DFT results

crystal & symmetry & system & theory & remark & result & measured \\
\hline
thoreaulite (SnTa₂O₆) & - & - & r2SCAN+rVV10 & - & average volume per atom 13 A^3/atom & SnTa2O6 (Cc): volume 12.85 Å³/atom (diffraction) \\
rhombohedral iron iridium silicide (Fe₅IrSi₂) & R3m, no. 160 & - & r²SCAN & - & highest magnetic moment on any atom 2.86 μ_B; μ0M 1.50 T; absolute spin polarisation at the Fermi level 8 %; energy advantage of parallel spin alignment over the best alternative arrangement 35 meV per magnetic atom & - \\
monoclinic Na₅SbO₅ & C2/m, no. 12 & - & HSE06 & - & calculated band gap Eg 3.5 eV & - \\
cubic ordered Mg₀.₂₅Cd₀.₇₅S & P4̄3m, no. 215 & - & HSEsol & - & average volume per atom 24 A^3/atom & - \\
ScTa4C5 & I4/m & - & r²SCAN & - & calculated band gap Eg 0.0 eV & - \\
triclinic BiSbO₄ & P1̄, no. 2 & - & HSE06 & - & calculated Eg^dir 3.42 eV; calculated electronic band gap Eg with SOC included 3.29 eV & - \\
tetragonal intermetallic Hf₂Hg(107) surface & I4/mmm, no. 139 & - & r2SCAN+rVV10 & - & work function 4.0 eV & - \\
monoclinic barium silver oxide (Ba₄Ag₂O₇) & P2₁/c, no. 14 & - & Boltzmann equation in r2SCAN+U & - & coherence fraction κC/κL at 300 K (r2SCAN+U, BTE) 19.74 %; ratio of maximum to minimum directional lattice thermal conductivity at 300 K from the Boltzmann transport equation with r2SCAN+U 1.35; smallest principal value of the lattice thermal conductivity tensor at 300 K from the Boltzmann transport equation with r²SCAN+U 1.51 W/(m K); average frequency-normalised phonon broadening at 300 K at the r2SCAN+U level 6.4 %; mean phonon thermal conductivity κph at 300 K calculated using r2SCAN with a Hubbard U correction 1.70 W/(m K) & - \\
Ti₂GaN MAX phase(202̄1) surface & - & - & r²SCAN & - & surface energy per unit area 1.9 J/m^2 & - \\
K2BaMg2Pb5 & Immm & - & r²SCAN & - & average volume per atom 35 A^3/atom & - \\
trigonal potassium silver rhodium chloride (K₂AgRhCl₆) & P3̄m1, no. 164 & - & r2SCAN+rVV10 & - & calculated Kane parameter Ep for the transition across the lowest direct bandgap 0.00 eV & - \\
trigonal strontium magnesium phosphide (SrMg₂P₂) & P3̄m1, no. 164 & - & HSE06 & - & calculated band gap Eg 2.1 eV & - \\
tetragonal europium cobalt silicide (EuCo₉Si₂) & I4₁/amd, no. 141 & - & r²SCAN & - & total magnetic moment per atom 0.5 μB per atom & - \\
LiCuGa2Te4 & I-4 & - & strained cells' stresses (r2SCAN) & - & input longitudinal modulus for the AMSET calculation 69 GPa & - \\
D023-ZrGa3 & I4/mmm & (112) surface & r2SCAN+rVV10 & - & work function 4.3 eV & - \\
BaGaAlO4 & C2 & - & r²SCAN & - & bulk modulus B 78 GPa & - \\
Cs12K3Au4 & Im-3m & - & r²SCAN & - & minimum principal-axis plasma energy ħω_p,min 1.37 eV; second-highest principal plasma energy divided by the highest 1; flat-surface absorptance averaged over the solar spectrum 64 %; daylight transmittance at a film thickness of 10 nm 89 %; −ε′/ε″ (633 nm) 0.85; reflectance R at λ = 633 nm 42 % & - \\
tetragonal Li₂HgSiTe₄ & I4̄2m, no. 121 & - & HSE06 & - & calculated band gap Eg 1.6 eV & - \\
orthorhombic hafnium molybdenum oxide (HfMoO₄) & Cmmm, no. 65 & - & r2SCAN0 & the magnetic order is undecided & total magnetic moment per atom 0.3 μB per atom & - \\
tetragonal zirconium vanadium silicide (ZrVSi) & P4/nmm, no. 129 & - & G0W0 from r2SCAN & - & excited-electron lifetime at 2 eV from one-shot GW 6.5 fs; G0W0 electron inelastic scattering length at 2 eV 1.6 nm; G0W0 electron inelastic scattering length at 5 eV 0.5 nm; τh at 2 eV (G₀W₀) 5.9 fs; hole IMFP at 2 eV (G0W0) 1.3 nm & - \\
orthorhombic strontium tantalum nitride (SrTa₂N₄) & Cmcm, no. 63 & - & r²SCAN & - & average volume per atom 13 A^3/atom & - \\
orthorhombic molybdenum iron silicide (MoFeSi) & Pnma, no. 62 & - & r²SCAN & - & second-highest principal plasma energy divided by the highest 0.72; flat-surface absorptance averaged over the solar spectrum 43 %; daylight transmittance at a film thickness of 200 nm 0.00 %; −ε′/ε″ (555 nm) 0.00; reflectance R at λ = 555 nm 53 %; absolute reflectance anisotropy between polarizations at 555 nm 3 points & - \\
cubic barium lanthanum oxide (BaLa₂O₄) & Fd3̄m, no. 227 & (311)-oriented surface & r²SCAN & - & surface energy per unit area 0.8 J/m^2 & - \\
hexagonal intermetallic Li₂Pt & P6/mmm, no. 191 & - & r²SCAN & - & total magnetic moment per atom 0.0 μB per atom & - \\